Computed values

columbite cobalt(II) niobate / r2SCAN+D4 / magnetization M: 0.33 μB per atom
orthorhombic cobalt monophosphide / AM05 / magnetization M: 0.00 μB per atom
orthorhombic LaNi12B6 in Cmc21 / rev-vdW-DF2 / magnetization M: 0.00 μB per atom
wolframite-type manganese(II) molybdate / BLYP (remark: in its own antiferromagnetic order) / magnetization M: 0.00 μB per atom
CsCl-type HfCo / RPBE / magnetization M: 0.47 μB per atom
tetragonal copper(II) metaborate in I-42d / RPBE (remark: in its own antiferromagnetic order) / magnetization M: 0.00 μB per atom
ilmenite cobalt metatitanate / r2SCANh (remark: in its own antiferromagnetic order) / magnetization M: 0.00 μB per atom
triclinic Ce6Si4S17 in P-1 / LDA / magnetization M: 0.22 μB per atom
spinel CuRh2S4 / B3LYP / magnetization M: 0.00 μB per atom
rock-salt uranium(II) oxide / vdW-DF-cx / magnetization M: 0.94 μB per atom
perovskite rubidium trifluoromanganate in Pm-3m / r2SCAN0 (remark: in its own antiferromagnetic order) / magnetization M: 0.00 μB per atom
B20 iron monosilicide / MS2 / magnetization M: 0.00 μB per atom; vs expt.: FeSi (phase not stated): saturation moment per atom = 0.1 μB (5 K, disordered alloy, per Fe atom, magnetisation measurements)
C14 ScFe2 / PBE / magnetization M: 0.89 μB per atom; vs expt.: net moment = 0.967 μB/atom (at 4.2 K, by magnetometry)
Heusler Pd2TiSn in Fm-3m / OFR2 / magnetization M: 0.00 μB per atom
huntite-type gadolinium ferroborate / PBE+U (remark: in its own antiferromagnetic order) / magnetization M: 0.00 μB per atom
trigonal Mn4Nb2O9 in P-3c1 / PBE0 (remark: in its own antiferromagnetic order) / magnetization M: 0.00 μB per atom
rhombohedral bismuth iron oxide in R3c / BEEF-vdW (remark: in its own antiferromagnetic order) / magnetization M: 0.00 μB per atom; vs expt.: BiFeO3 (perovskite): saturation moment per atom = 0.01 μB (in a saturating field, 5 K, weak ferromagnetism of canted antiferromagnet, epitaxial film, SQUID magnetometry)
tetragonal cerium tetraboride in P4/mbm / MS2 (remark: in its own antiferromagnetic order) / magnetization M: 0.00 μB per atom
triclinic La4Cu6MnS10 in P-1 / HSEsol (remark: in its own antiferromagnetic order) / magnetization M: 0.00 μB per atom
PrFe4P12 in Im-3 / optB88-vdW (remark: 4f moments left out) / magnetization M: 0.00 μB per atom
CaTi2O4-type magnesium chromite / SCAN (remark: in its own antiferromagnetic order) / magnetization M: 0.00 μB per atom
palladosilicide (dipalladium silicide) / r²SCAN / magnetization M: 0.00 μB per atom
tetragonal copper iron diselenide in P-42m / PBE0 (remark: in its own antiferromagnetic order) / magnetization M: 0.00 μB per atom
Co2FeGa in Fm-3m / vdW-DF3-opt2 / magnetization M: 1.25 μB per atom; vs expt.: saturation moment per atom = 1.292 μB